DFT results

Q: What does RPA give for w-indium mononitride (r2SCAN-optimized structure)?
A: The bulk modulus B_0 is 141 GPa.
In the lab, InN (P63mc) shows a bulk modulus of 144 GPa (wurtzite, X-ray diffraction).

Q: What does BLYP give for niobium tin carbide MAX phase (space group P63/mmc, No. 194)?
A: The bulk modulus B_0 is 136 GPa.
As measured, it has a bulk modulus of 180 GPa (211 MAX phase, hexagonal, powder, 300 K, high-pressure synchrotron XRD in DAC).

Task: estimate the r2SCAN+D4 result for elemental potassium (space group Im-3m, No. 229).
Answer: bulk modulus B_0 4 GPa
In experiments on K (Im-3m), the bulk modulus is 3.2 GPa (300 K).

Task: estimate the revTPSS result for zinc-blende ZnSe (space group F-43m, No. 216).
Answer: bulk modulus B_0 61 GPa
Experiment gives ZnSe (F-43m) a bulk modulus of 61.8 GPa.